{"formula": "monoclinic Y₂MoO₆", "xc": "HSE06", "calculated direct gap Eg^dir [eV]": 3.44}
{"formula": "Mn2Te3O8", "sg": "C2/c", "xc": "HSE06", "calculated direct gap Eg^dir [eV]": 3.65}
{"formula": "Bi₂MnSe₄", "sg": "C2/m", "xc": "HSE06", "calculated direct gap Eg^dir [eV]": 1.80, "bandgap calculated with spin–orbit coupling (SOC) [eV]": 1.08}
{"formula": "CaMnSi", "sg": "P4/nmm", "xc": "HSE06", "calculated direct gap Eg^dir [eV]": 0.46}
{"formula": "Cu₂CdSnSeS₃", "sg": "Cm", "xc": "HSEsol", "calculated direct gap Eg^dir [eV]": 1.04, "bandgap calculated with spin–orbit coupling (SOC) [eV]": 1.02, "density [g/cc]": 5.15, "ΔE vs. competing phases [meV/atom]": 3}
{"formula": "GaGeSe", "sg": "R-3m", "xc": "r2SCAN+rVV10", "calculated direct gap Eg^dir [eV]": 0.64}
{"formula": "CaY4Si3O13", "sg": "P63", "xc": "HSE06", "calculated direct gap Eg^dir [eV]": 6.44, "bandgap calculated with spin–orbit coupling (SOC) [eV]": 6.44}
{"formula": "β-Mg₂Si", "xc": "r2SCAN", "calculated direct gap Eg^dir [eV]": 2.48, "experiment": "smallest direct gap = 2.17 eV"}
{"formula": "TlSbP₂Se₆", "sg": "P2₁", "xc": "HSE06", "calculated direct gap Eg^dir [eV]": 2.12, "experiment": "band gap = 1.68 eV (powder, diffuse reflectance)"}
{"formula": "CaLaCrVO₆", "sg": "Pc", "xc": "HSE06", "calculated direct gap Eg^dir [eV]": 2.81}
{"formula": "Ag₂HgGeSe₃S", "sg": "Cm", "xc": "HSE06", "calculated direct gap Eg^dir [eV]": 0.83, "bandgap calculated with spin–orbit coupling (SOC) [eV]": 0.80}
{"formula": "ilmenite-type LiAsO₃", "xc": "HSE06", "calculated direct gap Eg^dir [eV]": 6.23, "bandgap calculated with spin–orbit coupling (SOC) [eV]": 6.01, "density [g/cc]": 4.53, "ΔE vs. competing phases [meV/atom]": -23, "experiment": "LiAsO3 (C2/c): density = 3.66 g/cm³ (single crystal, pycnometry)"}